Task: estimate the HSE06 result for mercury(II) sulfide (space group #136).
Answer: calculated widest gap near the Fermi level 0.498 eV and calculated gap between filled and empty levels 0.498 eV
In experiments on HgS (phase not stated), the band gap is 2.0 eV (pigment vermilion).

Q: What does PBEsol give for a Te_As center in As2Ba2Mg (space group #72) (1 in every 12 substituted) (remark: doubtful: it relaxed to a cell whose proportions differ from the given one's by over 8%)?
A: The calculated widest gap near the Fermi level is 0.633 eV and the calculated gap between filled and empty levels is 0.000 eV.

Q: What does r2SCAN-L give for a Bi_Ag center (site 1 of 2) in silver orthothiophosphate (space group #31) (1 in every 12 substituted)?
A: The calculated widest gap near the Fermi level is 1.455 eV and the calculated gap between filled and empty levels is 1.455 eV.
Experiment gives undoped Ag3PS4 (Pmn21) an optical gap of 2.43 eV (at room temperature, by diffuse reflectance).

Q: What does r2SCAN give for a neutral Mg_Au center in AuGaMg2Se4 (space group #121) (32 atoms per supercell)?
A: The calculated widest gap near the Fermi level is 1.296 eV and the calculated gap between filled and empty levels is 0.000 eV.

Task: estimate the HISS result for a neutral Si interstitial in CuRhSiS4 (space group Imma) (56-atom cell).
Answer: calculated widest gap near the Fermi level 1.025 eV

Task: estimate the r2SCAN result for a Pd_Ti center in pseudobrookite-type magnesium dititanate (1 in every 12 substituted).
Answer: calculated widest gap near the Fermi level 2.128 eV and calculated gap between filled and empty levels 2.128 eV
Experimentally, undoped MgTi2O5 (pseudobrookite, Cmcm) has a band gap of 3.4 eV.

Q: What does HSE06 give for an As_S center (site 3 of 5) in NaPS3 (space group #11) (1 in every 24 substituted)?
A: The calculated widest gap near the Fermi level is 1.719 eV, the calculated gap between filled and empty levels is 1.719 eV, the net spin moment of the cell is 1 μB and the largest spin moment on one atom is 0.347 μB.

Q: What does ωB97X give for a Te_Se center in Cd3S2Se (space group #43) (1 in every 4 substituted)?
A: The calculated widest gap near the Fermi level is 6.125 eV and the calculated gap between filled and empty levels is 6.125 eV.

Task: estimate the GW (G0W0 from r2SCAN) result for a neutral Se vacancy in ScSeS (space group P-1) (36-atom cell).
Answer: calculated widest gap near the Fermi level 2.067 eV and calculated gap between filled and empty levels 2.067 eV

Task: estimate the HSE06 result for a Bi_Ga center in Ga2Se2Te (space group #109) (1 in every 16 substituted).
Answer: calculated widest gap near the Fermi level 2.016 eV and calculated gap between filled and empty levels 2.016 eV

Q: What does r2SCAN+rVV10 give for a Cl_Te center (next to 3 Sc) in Sc2SrTe4 (space group #11) (1 in every 16 substituted)?
A: The calculated widest gap near the Fermi level is 0.391 eV and the calculated gap between filled and empty levels is 0.000 eV.

Q: What does PBE0 give for an Al_Mn center in I3MnRb (space group #194) (1 in every 6 substituted)?
A: The calculated widest gap near the Fermi level is 1.893 eV, the calculated gap between filled and empty levels is 1.625 eV, the net spin moment of the cell is 4 μB and the largest spin moment on one atom is 4.531 μB.

Task: estimate the evGW0@r2SCAN result for Ga2Mg3O8Sn (space group #8).
Answer: calculated widest gap near the Fermi level 4.765 eV and calculated gap between filled and empty levels 4.765 eV

Q: What does r2SCAN+D3(BJ)-ATM give for a neutral Al vacancy (next to 4 Sb) in Al5PSb4 (space group I-4) (40-atom cell) (remark: doubtful: the moment doesn't fit the electron count, so bands are partly filled on this k-mesh)?
A: The calculated widest gap near the Fermi level is 1.139 eV and the calculated gap between filled and empty levels is 0.000 eV.

Q: What does HSE06 give for a Te_P center in enargite-type copper selenophosphate (1 in every 4 substituted) (remark: doubtful: a missing or small moment may come from starting with too little spin, or none)?
A: The calculated widest gap near the Fermi level is 0.739 eV and the calculated gap between filled and empty levels is 0.000 eV.
When undoped Cu3PSe4 (Pmn21) is measured, the band gap is 1.4 eV (powder, 295 K, diffuse reflectance).

Q: What does HSE06 give for a Lu_Eu center (site 2 of 2) in europium(II) thiosilicate (space group #11) (Lu doping level: 12.5%)?
A: The calculated widest gap near the Fermi level is 0.976 eV and the calculated gap between filled and empty levels is 0.000 eV.

Task: estimate the HSE06 result for a Se_Te center in Cs2F4OTe (space group #63) (1 in every 4 substituted).
Answer: calculated widest gap near the Fermi level 6.659 eV and calculated gap between filled and empty levels 6.659 eV

Task: estimate the r2SCAN0 result for Fe substituting for Zn (next to 4 Se) in HgZn2Se2Te (space group P3m1) (1 in 8) (remark: doubtful).
Answer: calculated widest gap near the Fermi level 1.753 eV

Q: What does N12 give for a Pb_Al center (site 2 of 2) in Al2PSb (space group #26) (1 in every 16 substituted)?
A: The calculated widest gap near the Fermi level is 0.386 eV and the calculated gap between filled and empty levels is 0.000 eV.

Task: estimate the HSE06 result for a neutral Va_Ga center (site 3 of 4) in As4Ga4HgS (space group #8) (30 atoms per supercell).
Answer: calculated widest gap near the Fermi level 0.406 eV and calculated gap between filled and empty levels 0.000 eV

Q: What does HSE06 give for Zn on the B site in chalcopyrite CuBSe2 (1 in 8)?
A: The calculated widest gap near the Fermi level is 2.486 eV and the calculated gap between filled and empty levels is 0.000 eV.

Q: What does HSE06 give for a Mo_Si center in zinc metasilicate (space group #72) (1 in every 8 substituted)?
A: The calculated widest gap near the Fermi level is 2.753 eV, the calculated gap between filled and empty levels is 2.356 eV, the net spin moment of the cell is 2 μB and the largest spin moment on one atom is 1.074 μB.

Task: estimate the CAM-B3LYP result for a Cl_O center in barium ferroniobate (space group #225) (1 in every 24 substituted) (remark: not the ground state; doubtful: the run may have ended in a false, metastable or unconverged electronic or spin state).
Answer: calculated widest gap near the Fermi level 3.738 eV and calculated gap between filled and empty levels 0.000 eV

Q: What does PBE0 give for Cd3Hg3S5Te (space group #8)?
A: The calculated widest gap near the Fermi level is 1.891 eV and the calculated gap between filled and empty levels is 1.891 eV.